Calculated properties

r2SCAN+U predicts that PbFeO4B in Pnma, orthorhombic has an isotropic modulus of rigidity of 37.1 GPa, an orientation-averaged Young's modulus of 95.0 GPa, a ν_iso of 0.280, an elastic stiffness coefficient c11 of 64.4 GPa, an elastic stiffness coefficient c12 of 41.9 GPa and an elastic stiffness coefficient c13 of 68.8 GPa.
PET-OMat, Reuss's bound at 300 K, on a structure that the potential relaxed and DFT didn't gives orthorhombic Cu3YBa2O7 a bulk modulus K of 82 GPa. Measurements on Cu3YBa2O7 (Pmmm) find a bulk modulus of 125 GPa (adiabatic; optimal oxygen content, O7-δ).
RPBE gives pyrochlore Hf2La2O7 in Fd-3m, cubic (remark: without LO-TO splitting) a top zone-centre optical mode of 713 cm^-1. In the lab, it shows a highest zone-centre phonon of 755 cm⁻¹ (pyrochlore, powder, highest Raman-active mode, F2g, Raman spectroscopy).
BLYP predicts that hausmannite (Mn3O4) has a mean atomic volume of 11.7 Å³ per atom. In the lab, it shows a volume of 11.21 Å³/atom (diffraction).
r²SCAN predicts that PtTe in R-3m, rhombohedral has a mean atomic volume of 23.6 Å³ per atom. Measurements on it find a volume of 22.65 Å³/atom (diffraction).
r2SCAN+D3 gives orthorhombic TaBiO4 a formation energy of -2.45 eV/atom.
HSEsol gives GaGd4SbS9 in Aea2, orthorhombic a mean atomic volume of 21.8 Å³ per atom. Measurements on it find a volume of 22.16 Å³/atom (293 K, diffraction).
BLYP gives MgBaF4 in Cmc21, orthorhombic a bulk modulus K of 56 GPa. In the lab, MgBaF4 (Cmc21) shows a bulk modulus of 60.65 GPa (orthorhombic, 293 K, adiabatic, Hill average of measured single-crystal constants, ultrasonic pulse).
PBE+U predicts that CdCl2-type NiCl2 in R-3m has an ε(0) of 5.0.
BEEF-vdW predicts that BiPdEr in F-43m, cubic has a bulk modulus K of 76 GPa.
PBE gives B2 NiAl in Pm-3m a mean atomic volume of 12.1 Å³ per atom. In experiments on it, the volume is 11.96 Å³/atom (diffraction).
r2SCAN with independent particles and HSE06's gap, where absorption reaches 1 per μm gives Al3Sc2Y3O12 in Ia-3d, cubic (r2SCAN-optimized structure) a calculated optical bandgap of 6.37 eV. Experimentally, it has a band gap of 6.0 eV (garnet, 298 K).
BEEF-vdW gives Heusler FeCo2Si a formation energy of -0.35 eV/atom. Experimentally, FeCo2Si (Fm-3m) has a formation enthalpy of -154 kJ/mol (powder, 298 K, high-temperature direct synthesis calorimetry).
r2SCAN+D3 predicts that alpha-NiS (remark: D3 may have made this false) has an isotropic modulus of rigidity of 53.0 GPa, an orientation-averaged Young's modulus of 138 GPa, a ν_iso of 0.304, an elastic stiffness coefficient c11 of 200 GPa, an elastic stiffness coefficient c12 of 82.9 GPa and an elastic stiffness coefficient c13 of 76.7 GPa.
r2SCANh predicts that 7M-Ta2Ca2O7 has a calculated band gap of 4.70 eV.
r2SCANh gives calcite-type CoCO3 an elastic stiffness coefficient c33 of 166 GPa, an elastic stiffness coefficient c44 of 56.2 GPa and an elastic stiffness coefficient c66 of 78.0 GPa.